According to r2SCAN, IrPSe (Pmn21) (on the lattice of IrPTe) has a calculated band-gap energy of 0.66 eV. At the SevenNet-0 (machine-learned potential) level, zirconium orthogermanate (ZrGeO4) (C2/m) shows a lowest Γ-point phonon frequency excluding acoustic modes (imaginary reported as negative) of 81.43 cm-1. At the r2SCAN level, ZnMoO4 (I41/a) (at 12 GPa) shows an average volume per atom of 10.0 Å3/atom. Measurements on ZnMoO4 (P-1) at ambient pressure find a volume of 14.27 Å³/atom (diffraction). At the M06 level, ordered BeSe0.25Te0.75 (P-4m2) shows a calculated band-gap energy of 3.51 eV. According to HISS, Ca2InGaP2 (P4mm) (at 3 GPa) has a DOS within ~0.2 eV of E_F of 0.159 states/eV per atom. At the MS-B86bl level, Ge2BiSbSe5 (Cm) shows an average volume per atom of 27.1 Å3/atom. At the HISS+SOC level, InGa3Al2P6 (Cm) shows an average volume per atom of 20.9 Å3/atom. At the vdW-DF3-opt1 level, RuAgZn2 (P4/mmm) shows a lowest Γ-point phonon frequency excluding acoustic modes (imaginary reported as negative) of 104.6 cm-1.